Simulation summary

1T-VTe<sub>2</sub> (P-3m1), [0001] axis strained uniaxially by +1% by HSEsol => calculated E<sub>gap</sub> 0.00 eV
La<sub>4</sub>GeSi<sub>3</sub> (Pmm2), -1.5% equibiaxial strain in (001) by r2SCAN+SOC => calculated E<sub>gap</sub> 0.00 eV
TlMgO<sub>6</sub>Br (P-31c) by HSE06 => calculated E<sub>gap</sub> 1.25 eV
Mo<sub>2</sub>AgLuO<sub>8</sub> (P-3m1), under 10 GPa by HSE06 => calculated E<sub>gap</sub> 4.41 eV [experiment: Mo2AgLuO8 (scheelite-type, I41/a) at ambient pressure: band gap 3.08 eV]
Pb2MgSnSe2S2 (Pm), on the lattice of Pb2CdSnSe2S2 by N12-SX => calculated E<sub>gap</sub> 0.21 eV
GaTlSSe (P6<sub>3</sub>mc), [11-20] axis strained uniaxially by +2.4% by r2SCAN+D3(BJ) => calculated E<sub>gap</sub> 0.32 eV
Sc<sub>3</sub>As<sub>2</sub>Te (P6<sub>3</sub>/mmc) by WC => calculated E<sub>gap</sub> 0.00 eV
Zn<sub>4</sub>CuAg (C2/m), -4.5% equibiaxial strain in (100) by r2SCAN+D3(BJ) => calculated E<sub>gap</sub> 0.00 eV
Tl<sub>2</sub>Fe<sub>3</sub>B<sub>2</sub> (Cmmm) by PBEsol => calculated E<sub>gap</sub> 0.00 eV
PtTi<sub>3</sub>O (Pm-3m) by HSE06 => calculated E<sub>gap</sub> 0.00 eV
Cd<sub>3</sub>MgS<sub>3</sub>Se (Pmmm), -0.75% equibiaxial strain in (100) by HSE06 => calculated E<sub>gap</sub> 0.92 eV
BiSr<sub>2</sub>I (P4/mmm) by WC => calculated E<sub>gap</sub> 0.00 eV
AlGa<sub>3</sub>As<sub>3</sub>Sb (R3m), -1.2% equibiaxial strain in (0001) by HSE06 => calculated E<sub>gap</sub> 0.72 eV
Ta3Zn (Pm-3n), on the lattice of Ta3Au by OFR2 => calculated E<sub>gap</sub> 0.00 eV
Bi<sub>2</sub>Zr (Pnma) by r2SCAN => calculated E<sub>gap</sub> 0.00 eV
MnO (R-3m), -3.6% equibiaxial strain in (0001) by LDA+U => calculated E<sub>gap</sub> 2.05 eV [experiment: unstrained MnO (Fm-3m): band gap 3.7 eV]
AlFe<sub>3</sub>Ti<sub>2</sub> (P4/mmm), [001] axis strained uniaxially by +1% by optB88-vdW => calculated E<sub>gap</sub> 0.00 eV
orthorhombic BeSiN<sub>2</sub>, -1% equibiaxial strain in (010) by HSE06 => calculated E<sub>gap</sub> 6.51 eV
C10H6O6 (C2/c), at 6 GPa by HSE06+D3 => calculated E<sub>gap</sub> 3.00 eV
Mo<sub>2</sub>ZrC<sub>2</sub> (Immm) by rev-vdW-DF2 => calculated E<sub>gap</sub> 0.00 eV
SnCdP<sub>2</sub> (Pmn2<sub>1</sub>) by HSE06 (remark: doubtful) => calculated E<sub>gap</sub> 0.21 eV [experiment: SnCdP2 (chalcopyrite, I-42d): band gap 1.17 eV]
Co3AsO8 (R-3m), at 10 GPa by PBEsol+DMFT => calculated E<sub>gap</sub> 0.00 eV
Ni<sub>3</sub>IrCa<sub>2</sub>P<sub>4</sub> (P-4m2), under 8 GPa by HISS+SOC => calculated E<sub>gap</sub> 0.00 eV
SnBi<sub>2</sub>CaO<sub>6</sub> (P-6m2) by HSE06 => calculated E<sub>gap</sub> 1.97 eV
O1-NiO<sub>2</sub>, [1-100] axis strained uniaxially by +0.8% by optB88-vdW (remark: doubtful: it relaxed to a cell whose proportions differ from the given one's by over 8%) => calculated E<sub>gap</sub> 0.79 eV
Ni<sub>4</sub>MnGe<sub>6</sub> (I-42m) by r2SCAN => calculated E<sub>gap</sub> 0.00 eV
In2Ni3As (R-3m), on the lattice of Mg2Ni3As by PBEsol+DMFT => calculated E<sub>gap</sub> 0.00 eV
Ni<sub>2</sub>Pt<sub>5</sub>Co<sub>2</sub>Pd (P2/m), uniaxial strain ∥ [100]: +2%, transverse dimensions constant by vdW-DF2 => calculated E<sub>gap</sub> 0.00 eV
Ba<sub>2</sub>HgSbBi (Cmc2<sub>1</sub>), -1.5% equibiaxial strain in (001) by HSE06 => calculated E<sub>gap</sub> 0.26 eV
Cs2SnGeI6 (R3m) by PBEsol => calculated E<sub>gap</sub> 0.20 eV [experiment: Cs2SnGeI6 (alloy, R3m): band gap 1.5 eV (film, optical absorption)]
Ga4TeSeS2, sheet, -1.5% uniaxial strain along a shortest lattice vector by MS2 => calculated E<sub>gap</sub> 1.64 eV
AlInBSb<sub>3</sub> (P1), Cm-ordered, unlike-pair fraction 71% by LDA => calculated E<sub>gap</sub> 0.00 eV